NbCoSn half-Heusler: calculated and measured properties

Density
- calculated, r2SCAN+rVV10: 8.69 g/cm³
- calculated, PBEsol: 8.789 g/cm³
- calculated, r²SCAN: 8.62 g/cm³
- calculated, PBE: 8.46 g/cm³
- lab: 8.54 g/cm³ (MgAgAs type, X-ray density)

Lattice constant a
- calculated, PBEsol: 5.891 Å
- calculated, r²SCAN: 5.929 Å
- lab: 5.95 Å (half-Heusler, ceramic)
- lab: 5.953 Å (polycrystal, X-ray powder diffraction)

Volume
- calculated, PET-OMat-S (machine-learned potential): 17.77 Å³/atom
- calculated, PBE: 17.68 Å³/atom
- calculated, r2SCAN+rVV10: 17.23 Å³/atom
- calculated, LDA: 16.58 Å³/atom
- calculated, PET-OMat-S+D3(BJ) (machine-learned potential): 17.24 Å³/atom
- calculated, r²SCAN: 17.38 Å³/atom
- calculated, PBEsol: 17.04 Å³/atom
- calculated, SevenNet-0+D3(BJ) (machine-learned potential): 17.26 Å³/atom
- calculated, HSE06: 17.04 Å³/atom
- lab: 17.53 Å³/atom (diffraction)
- lab: 17.57 Å³/atom (diffraction)

Lattice thermal conductivity at 300 K
- calculated, PET-OMat-S (machine-learned potential): 16.52 W/(m K)
- calculated, PBEsol: 20.45 W/(m K)
- calculated, Boltzmann equation in r2SCAN: 22.62 W/(m K)
- calculated, Boltzmann equation in the hybrid HSE06, by the Boltzmann equation in HSE06: 23.9 W/(m K)
- calculated, r²SCAN: 23 W/(m K)
- lab: 10.8 W/(m K) (thermal conductivity, polycrystal, 95% dense, 295 K, less the electrons' part, laser flash)
- lab: 9.8 W/(m K) (thermal conductivity, polycrystal, 323 K, less the electrons' part, laser flash)